Within EAM (force field), W3Co3Al2 (R32) is found to have a lowest optical phonon at the zone centre (negative if imaginary) of 75.65 cm⁻¹.
Within hybrid DFT (HSE06), Ir4Sb4TeS3 (R3) is found to have an onset of strong absorption (10 per μm) of 2.438 eV, a reflectance at 589 nm of 38.49 %, a refractive index at 589 nm of 4.265, an extinction coefficient at 589 nm of 0.126, a refractive index at 193 nm of 2.220 and an extinction coefficient at 193 nm of 2.479.
Ca4H6BrCl (C2/m) was studied in SevenNet-0 (machine-learned potential), where its volume equals 14.7 Å³ per atom.
Ba2La2O5 (P21/c) (ε_biax = +1.5% in the (001) plane, all other strains zero) was studied in GW (G0W0 from PBEsol), where its theoretical smallest direct gap equals 5.380 eV.
InCo4NiSe8 (F-43m) was studied in PET-OMat-S (machine-learned potential), where its volume equals 19.1 Å³ per atom.
Within rMS-RPBEl, W5Nb (P4/mmm) is found to have a volume of 16.1 Å³ per atom.
Within DFT (r2SCAN), CoNiFe6 (Cmmm) (+2.25% shear strain between [010] and [100]) is found to have a net magnetic moment of 2.34 μB per atom.
BaSrO2 (P4/mmm) was studied in hybrid DFT (HSE06), where its bulk modulus equals 82 GPa.
Within DFT-PBEsol, MoCo3Si5 (P3m1) is found to have a density of states within about 0.2 eV of the Fermi level of 0.233 states/eV per atom, a shear modulus (Hill average) of 89.65 GPa, a Young's modulus (Hill average) of 234.2 GPa, an elastic constant C11 of 329.1 GPa, an elastic constant C12 of 144.9 GPa and an elastic constant C13 of 133.1 GPa.
Li3MgRe2Pd18 (I4mm) was studied in SevenNet-0 (machine-learned potential), where its volume equals 15.1 Å³ per atom.
Within DFT-PBEsol, Fe2CuPdTe8 (C2/m) is found to have a mean distance from the Cu site to its 6 nearest neighbours of 2.675 Å.
ScAl4N5 (Immm) (-2.4% biaxial strain in the (001) plane) was studied in DFT (r2SCAN) (remark: doubtful: two programs disagree under PBEsol), where its energy relative to the unstrained cell equals 21.78 meV/atom.
Within WC, Nb3Sb (Pm-3n) (uniaxial [001] strain of +2%) is found to have a theoretical band gap of 0.00 eV. As measured, unstrained Nb3Sb (Pm-3n) has a band gap of 0 eV (a metal, no gap).
Co3CuAg4 (P3m1) was studied in PBEsol+DMFT, where its largest lasting moment of a d shell in the paramagnet equals 1.511 μB, its largest instantaneous moment of a d shell equals 1.836 μB and its mass enhancement of the quasiparticles equals 3.273.
Sr2RuS4 (I4/mmm) was studied in MACE-MPA-0 (machine-learned potential), where its elastic constant C44 equals 19.74 GPa, its Poisson's ratio (Hill average) equals 0.391, its longitudinal speed of sound in a polycrystal equals 4.580 km/s, its transverse speed of sound in a polycrystal equals 1.938 km/s and its elastic Debye temperature equals 227.2 K.
Within hybrid DFT (HSE06), Pd3Se2 (Cmcm) is found to have a theoretical band gap of 0.00 eV.